{"formula": "GaAlN2", "sg": "R-3m, No. 166", "case": "+1% isotropic strain within the (11-20) plane", "xc": "PBEsol", "Hill shear modulus [GPa]": 167.2, "Hill-averaged Young's modulus [GPa]": 404.2, "elastic strain energy [meV atom⁻¹]": 3.067, "average in-plane stress (tensile positive) [GPa]": 5.927, "νH": 0.209}
{"formula": "Ti2VCN2", "sg": "I4mm, No. 107", "xc": "PET-OMAD-S (machine-learned potential)", "Hill shear modulus [GPa]": 166.3, "Hill-averaged Young's modulus [GPa]": 414.0, "C11 [GPa]": 490.2, "C12 [GPa]": 200.0, "C13 [GPa]": 130.2, "C33 [GPa]": 530.2}
{"formula": "antifluorite Na2S", "sg": "Fm-3m", "case": "at 1.5 GPa", "xc": "PBEsol", "Hill shear modulus [GPa]": 19.29, "Hill-averaged Young's modulus [GPa]": 49.06, "C11 [GPa]": 61.83, "C12 [GPa]": 22.76, "C44 [GPa]": 19.13, "experimental value": "Na2S (antifluorite, Fm-3m) at ambient pressure: C11 81.4 GPa, C12 33.4 GPa, C44 21.3 GPa"}
{"formula": "HgAlGaS4", "sg": "I-4, No. 82", "xc": "PET-OMAD-S (machine-learned potential)", "Hill shear modulus [GPa]": 23.33, "Hill-averaged Young's modulus [GPa]": 58.55, "C11 [GPa]": 60.60, "C12 [GPa]": 27.26, "C13 [GPa]": 31.43, "C33 [GPa]": 56.99}
{"formula": "Mg2Si", "sg": "Fm-3m", "case": "-0.8% uniaxial strain along [111]", "xc": "PBEsol", "Hill shear modulus [GPa]": 44.85, "Hill-averaged Young's modulus [GPa]": 106.7, "elastic strain energy [meV atom⁻¹]": 0.488, "σ (uniaxial, tension positive) [GPa]": -0.899, "νH": 0.189, "vL (polycrystal) [km s⁻¹]": 7.600, "experimental value": "unstrained Mg2Si (Fm-3m): shear modulus 47.6 GPa (single crystal, isotropic average of measured single-crystal elastic constants), Young's modulus 117.7 GPa, Poisson's ratio 0.18"}
{"formula": "NaSrSb", "sg": "P-62m, No. 189", "xc": "PET-MAD-S 1.6 (machine-learned potential)", "Hill shear modulus [GPa]": 22.67, "Hill-averaged Young's modulus [GPa]": 54.26, "C11 [GPa]": 53.98, "C12 [GPa]": 14.66, "C13 [GPa]": 16.10, "C33 [GPa]": 68.73}
{"formula": "PtCu3", "sg": "Pm-3m", "case": "at 3 GPa", "xc": "PET-OMAD-S (machine-learned potential)", "Hill shear modulus [GPa]": 63.64, "Hill-averaged Young's modulus [GPa]": 171.9, "C11 [GPa]": 237.6, "C12 [GPa]": 169.0, "C44 [GPa]": 96.12, "νH": 0.351}
{"formula": "Zn2TeS", "sg": "P-4m2, No. 115", "xc": "PET-OMAD-S (machine-learned potential)", "Hill shear modulus [GPa]": 29.07, "Hill-averaged Young's modulus [GPa]": 75.02, "frequency of the highest optical mode at Γ in the computed cell [cm-1]": 275.9, "E_mix (ref. ZnTe and ZnS, both F-43m) [meV atom⁻¹]": 59.89, "νH": 0.291, "vL (polycrystal) [km s⁻¹]": 4.369}
{"formula": "lithium hexafluoroarsenate", "sg": "R-3, No. 148", "xc": "PBEsol", "Hill shear modulus [GPa]": 17.66, "Hill-averaged Young's modulus [GPa]": 40.15, "C11 [GPa]": 35.12, "C12 [GPa]": -1.26, "C13 [GPa]": 14.10}
{"formula": "carbon", "sg": "Fd-3m, No. 227", "xc": "PBE", "Hill shear modulus [GPa]": 516.1, "Hill-averaged Young's modulus [GPa]": 1109, "C11 [GPa]": 1048, "C12 [GPa]": 127.5, "C44 [GPa]": 557.2, "experimental value": "shear modulus 532.6 GPa (diamond, single crystal, GHz-ultrasonic interferometry), Young's modulus 1000 GPa (diamond, 298 K), C11 1079 GPa (cubic, single crystal), C12 125 GPa (diamond, single crystal, 298 K, adiabatic), C44 577 GPa (cubic, single crystal)"}
{"formula": "zinc-blende ZnTe", "xc": "PBEsol", "Hill shear modulus [GPa]": 24.16, "Hill-averaged Young's modulus [GPa]": 62.62, "C11 [GPa]": 72.13, "C12 [GPa]": 40.65, "C44 [GPa]": 32.20, "νH": 0.296, "experimental value": "shear modulus 23.4 GPa, Young's modulus 61.1 GPa, C11 71.3 GPa (cubic), C12 40.7 GPa (cubic), C44 31.2 GPa (cubic), Poisson's ratio 0.3"}
{"formula": "cubic gallium arsenide", "case": "+2.4% isotropic strain within the (001) plane", "xc": "PBEsol", "Hill shear modulus [GPa]": 41.37, "Hill-averaged Young's modulus [GPa]": 101.2, "elastic strain energy [meV atom⁻¹]": 8.745, "average in-plane stress (tensile positive) [GPa]": 2.511, "νH": 0.223, "vL (polycrystal) [km s⁻¹]": 4.742, "experimental value": "unstrained GaAs (F-43m): shear modulus 46.6 GPa, Young's modulus 119 GPa (single crystal), Poisson's ratio 0.24, longitudinal speed of sound 5150 m/s"}
{"formula": "SrTl", "sg": "Pm-3m", "xc": "PET-OMAD-S (machine-learned potential)", "Hill shear modulus [GPa]": 10.96, "Hill-averaged Young's modulus [GPa]": 28.96, "C11 [GPa]": 31.26, "C12 [GPa]": 24.80, "C44 [GPa]": 23.23, "νH": 0.321}
{"formula": "LuZr2B6", "sg": "R-3m", "xc": "PET-OMAD-S (machine-learned potential)", "Hill shear modulus [GPa]": 196.5, "Hill-averaged Young's modulus [GPa]": 458.5, "frequency of the highest optical mode at Γ in the computed cell [cm-1]": 756.7, "E_mix (ref. LuB2 and ZrB2, both P6/mmm) [meV atom⁻¹]": -0.070, "νH": 0.167, "vL (polycrystal) [km s⁻¹]": 8.033}
{"formula": "Mg3ScB8", "sg": "P6/mmm, No. 191", "xc": "PET-OMAD-S (machine-learned potential)", "Hill shear modulus [GPa]": 137.4, "Hill-averaged Young's modulus [GPa]": 321.6, "C11 [GPa]": 444.8, "C12 [GPa]": 66.71, "C13 [GPa]": 32.04, "C33 [GPa]": 330.8}
{"formula": "antifluorite potassium hexachloroplatinate", "sg": "Fm-3m, No. 225", "xc": "PBEsol", "Hill shear modulus [GPa]": 8.38, "Hill-averaged Young's modulus [GPa]": 21.38, "C11 [GPa]": 24.67, "C12 [GPa]": 11.55, "C44 [GPa]": 9.87}